DFT results

GaAlO3 (R32)
functional: GGA-PBEsol
calculated bandgap: 4.01 eV
experimental value: GaAlO3 (alloy, R-3c): band gap = 6.45 eV (film, XPS energy-loss onset)

AlTaC2 (P3m1)
functional: GGA-PBE
electronic DOS in a window of about ±0.4 eV centered on the Fermi energy: 0.100 states/eV per atom

δ1-MoN
functional: GGA-PBEsol
lowest ω_opt(Γ) (< 0 if imaginary): 506.4 cm^-1

RbKMnF4 (P4/mmm)
functional: PBE+U
largest on-site spin moment: 4.660 μ_B

TiMoAl4 (Amm2)
functional: MACE-MPA-0 (machine-learned potential)
Voigt–Reuss–Hill shear modulus: 59.75 GPa
modulus of elasticity (Hill average): 157.0 GPa
VRH Poisson's ratio: 0.314
longitudinal sound speed in the polycrystalline material: 6.974 km/s
S-wave velocity of the polycrystalline material: 3.633 km/s
elastic-constant Debye temperature T_D: 486.6 K

IrCoAl2 (P4/mmm), +1% strain applied along the [110] axis
functional: GGA-PBEsol
lattice constant a: 2.934 Å
c: 5.775 Å
ρ: 10.19 g/cm3
mean NN distance: 2.494 Å
distance from cobalt to the closest atom in its first coordination shell: 2.469 Å
distance from Co to its farthest first-shell neighbor: 2.489 Å

Mo2Se3Te (P-3m1)
functional: SevenNet-0+D3(BJ) (machine-learned potential)
bulk modulus B: 59 GPa

HfC (P3m1)
functional: DFT-LDA
electronic DOS in a window of about ±0.2 eV centered on the Fermi energy: 0.336 states/eV per atom